- brookite TiO2: PBEsol (remark: without LO-TO splitting) maximum zone-center phonon frequency (no LO-TO splitting) 844 cm^-1 [measured: TiO2 (rutile, P42/mnm): highest zone-centre phonon = 826 cm⁻¹ (Raman)]
- La4Pt4Sb3As [Imm2]: PBEsol formation energy from the elements -1.2 eV/atom
- fluorite-type SrF2: HSE06 computed Eg 9.0 eV
- SrPbAlTaO6 [No. 216]: MACE-MPA-0 (machine-learned potential) V/N 12 Å³ per atom
- BaCa2La [No. 123]: r2SCAN (remark: without LO-TO splitting) maximum zone-center phonon frequency (no LO-TO splitting) 142 cm^-1
- MnP-type PdSi, uniaxial [001] strain of -2.4%: MS0 V/N 14 Å³ per atom [measured: unstrained PdSi (Pnma): volume = 14.65 Å³/atom (diffraction)]
- KCdI2Br [No. 123]: HSE06 formation energy from the elements -1.2 eV/atom
- ordered InP0.2As0.8 [No. 119], +1.2% (001) biaxial strain: SevenNet-l3i5+D3(BJ) (machine-learned potential) lowest zone-center optical phonon frequency (negative if imaginary) 41.51 cm^-1
- GaB2P2Sb [No. 156]: BEEF-vdW lowest zone-center optical phonon frequency (negative if imaginary) 82.07 cm^-1
- ordered Sr0.5Ca0.5O [No. 123], fixed CaCdO2 cell: HSE06 computed minimum direct band gap 4.600 eV
- BaMgSi [No. 129]: PBEsol V/N 27 Å³ per atom [measured: volume = 27.88 Å³/atom (diffraction)]
- HfTi2C2 [No. 166]: RPA@r2SCAN formation energy from the elements -0.8 eV/atom